Crystal	Symmetry	System	Functional	Remark	Calculated band gap [eV]	experiment
tetragonal yttrium niobium nitride Y₄NbN₅	I4, tetragonal	(110)-oriented surface, 10.6 Å thick layer	HSE12s+SOC	-	0.00	-
L12 ZrPt₃	Pm3̄m, cubic	(111)-oriented surface, 9.2 Å thick layer	r²SCAN	-	0.00	-
rhombohedral S1 Se7 Zr4	R3m, rhombohedral	-	r²SCANh	-	0.81	-
Pt5PdCu4	P4/mmm	-	HSE06	-	0.00	-
tetragonal Ce-Au-Zn compound CeAu₄Zn₂	I4/mmm, tetragonal	-	PBEsol+SOC	-	0.00	-
orthorhombic Fe-Co-Ni compound FeCoNi₄	Pmm2, orthorhombic	(110)-oriented surface, 4.0 Å thick layer	HSE06	-	0.00	-
tetragonal yttrium telluride Y₅Te	P4/mmm, tetragonal	(110)-oriented surface, 5.4 Å thick layer	HSE06	-	0.00	-
monoclinic barium ruthenium oxide BaRu₂O₈	C2/m, monoclinic	(110)-oriented surface, 14.1 Å thick layer	HSE06	doubtful	1.00	-
cobalt aluminum germanide Co₂AlGe₂	-	thin film exposing the (0001) face, slab thickness of about 9 Å, indexed in the ordered cell, Ge atoms nearest the surface replaced with Si	HSE06	-	0.00	-
orthorhombic Ba3 Ca1 Se1 Te3	Amm2, orthorhombic	-	M06	-	2.98	-
triclinic In3 La2 S1 Se5 Y1	P1, triclinic	-	HSE06	-	1.64	-
Ti-Ag-Al compound TiAg₂Al	-	thin film exposing the (110) face, roughly 8 Å in thickness, outermost Ti sites occupied by Nb	HSE06	-	0.00	-
cubic Zr-Ir compound Zr₃Ir	Pm3̄n, cubic	-	vdW-DF3-opt2	-	0.00	Zr3Ir (I-42m): band gap = 0 eV (a metal, no gap)
TaNb5Mo6	Immm	(001) surface, 20.3 Å film	PBEsol	-	0.00	-
hexagonal La-Au-In compound La₆AuIn₂	P6̄2m, hexagonal	-	HSE06	-	0.00	-
monoclinic Br2 I4 Rb2 Tc1	C2/m, monoclinic	(001)-oriented surface, 6.3 Å thick layer	HSE06	-	0.00	-
LuTlPo2	R-3m	(11-20) surface, 6.6 Å film	r²SCAN	-	0.72	-
CoGa2Al6	P-62m	(10-10) surface, 17.8 Å film	HSE06	-	0.00	-
trigonal tungsten aluminum nitride WAlN₂	P3m1, trigonal	(112̄0)-oriented surface, 7.5 Å thick layer	optB86b-vdW	-	0.00	-
HfZrCoSi2	I-4m2	(100) surface, 7.6 Å film	MS0	doubtful	0.00	-
Au4Li2Pd	Immm	-	HSE06	-	0.00	-
orthorhombic Ag2 Cd1 S2 Si1 Te2	Fmm2, orthorhombic	-	M08-SO	-	2.60	-
RuIrO4	Cmmm	(010) surface, 9.5 Å film	PBEsol	-	0.00	-
Y-Au-Ag-In compound YAuAgIn	-	thin film exposing the (110) face, roughly 10 Å in thickness, outermost Ag sites occupied by Cd	HSE06	-	0.00	-
CoPtGe4	R-3m	(11-20) surface, 6.1 Å film	r²SCAN	-	0.00	-
rhombohedral Cl1 H1 O1 Th1	R3̄m, rhombohedral	nanosheet, number of layers: 3	TM	-	3.78	-
SrMg2Zn2In2	R-3m	(11-20) surface, 4.6 Å film	HSE06	-	0.00	-
HgF2	Fm-3m	(110) surface, 15.7 Å film	HSE06	-	2.82	-
monoclinic Bi1 Cd1 K1 Na1 Sb1 Zn1	Cm, monoclinic	-	HSE06	-	0.00	-
rhombohedral rubidium palladium fluoride RbPdF₆	R3̄m, rhombohedral	(112̄0)-oriented surface, 7.7 Å thick layer	HSE06	-	0.00	-
Fe5Ni	C2/m	(010) surface, 14.6 Å film	PBEsol	not the ground state; doubtful	0.00	-
monoclinic cadmium mercury zinc telluride CdHgZn₂Te₄	Cm, monoclinic	(010)-oriented surface, 6.6 Å thick layer	r²SCAN	-	2.02	-